## Li (Fm-3m), (001) surface, 8.6 Å film
r2SCAN results
density of states within about 0.2 eV of the Fermi level: 0.482 states/eV per atom

## Ni2PdPtSi4 (Pm), point defect Au(Pt), site fraction 1/4
PBE results
substitution energy: 1.90 eV

## WSn3S8 (R-3m)
PBE results
formation energy: -0.35 eV per atom

## In2SbBi (R3m), (11-20) surface, 9.5 Å film
LAK results
calculated smallest direct gap: 0.605 eV

## Ta2MgO6 (Pmn21), point defect N(O) (site 4 of 4), site fraction 1/24
r²SCAN+D3(BJ) results
net spin moment of the cell: 1 μB
largest spin moment on one atom: 0.615 μB

## VWNb2O8 (P2/m), point defect F(O) (next to 1 Nb and 2 V), with 6.25% fluorine
HSE06 results
remark: doubtful: the cells may differ in a second way, such as a distortion that only some of them made, so their differences needn't come from the stated change
net spin moment of the cell: 1.947 μB
largest spin moment on one atom: 0.642 μB

## clinopyroxene MgGeO3 (001) (C2/c), slab thickness = 7.6 Å
HSE06@PBE results
calculated smallest direct gap: 3.706 eV
experimental value: bulk MgGeO3 (Pbca): optical gap = 5.68 eV (polycrystal, 295 K, diffuse reflectance)

## LaCu2Si2 (I4/mmm), (100) surface, 4.1 Å film
PBE results
work function: 3.73 eV

## Al2O3 (11-20) (R3m), slab thickness = 9.1 Å
HSE06@PBE results
calculated band gap: 5.11 eV
experimental value: bulk Al2O3 (phase not stated): band gap = 8.85 eV (perpendicular orientation)

## clausthalite (PbSe), point defect Ge(Pb), site fraction 1/16
r2SCAN results
remark: doubtful
substitution energy: 1.21 eV

## GeSiS2O2 (C2)
r2SCAN results
volume: 19.2 Å³ per atom

## NbTiGeSi3 (100) (C2), slab thickness = 8.4 Å
PBEsol results
mean distance to the nearest neighbour: 2.566 Å
distance between the film's outermost nuclei: 6.727 Å
shortest distance between two atoms: 2.508 Å

## 8H-ZnS, point defect V(S)⁰ (site 1 of 4), 48 atoms per supercell
r2SCAN results
mean outward shift of the defect site's first shell of neighbours: -0.267 Å
largest shift of a host atom: 0.542 Å

## NiPt2Pd (110) (Pmmm), slab thickness = 8.9 Å
PBE results
magnetic moment: 0.40 μB per atom

## NbTaN2 (Pmm2), point defect C(N) (next to 4 Nb and 2 Ta), with 6.25% carbon
PBE results
remark: doubtful
density of states within about 0.4 eV of the Fermi level: 0.169 states/eV per atom

## InSb7 (Im-3m)
r2SCAN results
volume: 27.0 Å³ per atom

## Mo3Se5Te (Cm), 2D sheet, 2-layer slab
r²SCAN+D3(BJ) results
cleavage energy: 0.45 J/m²

## Ti8Mn4BeOs3 (Pm-3m)
PBE results
volume: 13.9 Å³ per atom

## Ni2YB2C (100) (I4/mmm), slab thickness = 5.3 Å
PBE results
density of states within about 0.2 eV of the Fermi level: 0.537 states/eV per atom

## Al2NP (R3m)
PET-OMat-S (machine-learned potential) results
remark: without LO-TO splitting
highest zone-center phonon: 631 cm⁻¹

## K2BiSbO6 (R3)
MACE-MPA-0 (machine-learned potential) results
bulk modulus: 62 GPa

## AgCu2Sn (Pmn21), (100) surface, 4.4 Å film
PBEsol results
surface energy: 0.94 J/m²

## Ga3Al5P7Sb (Cm)
LDA results
remark: doubtful: it includes the strain energy of another functional's geometry
energy of mixing from Ga8P7Sb and Al8P7Sb in the Cm structure: 5.559 meV/atom

## Fe2GeSi (Pmn21)
MACE-MPA-0 (machine-learned potential) results
formation energy: -0.21 eV per atom

## NiCo2Fe3 (P2/m)
PBE results
volume: 11.6 Å³ per atom

## Sn2Zr2S4TeSe3, 2D sheet
PBE results
remark: doubtful: it includes the strain energy of another functional's geometry
energy of mixing from ZrSnS2Se2 and ZrSnS2Te2 as such sheets: -0.107 meV/atom

## GeSi3 (P3m1)
LDA results
calculated band gap: 0.35 eV

## WO3 (P4/nmm), point defect V(W)⁰, 32 atoms per supercell
PBEsol results
calculated widest gap near the Fermi level: 0.613 eV
calculated gap between filled and empty levels: 0.000 eV
experimental value: undoped WO3 (monoclinic, P21/c): band gap = 2.8 eV

## Li6HgAg (P4/mmm)
PBE results
volume: 17.1 Å³ per atom

## InAgK2Br6 (Fm-3m)
PBEsol results
highest zone-centre vibration of the computed cell: 180.5 cm⁻¹

## Hg2AlIn3Se8 (C2)
PBE+D3 results
calculated band gap: 0.79 eV

## B1 MgO (110), slab thickness = 13.4 Å
HSE06@PBE results
ionization energy: 5.98 eV
experimental value: MgO (Fm-3m): ionisation energy = 9.1 eV (UPS)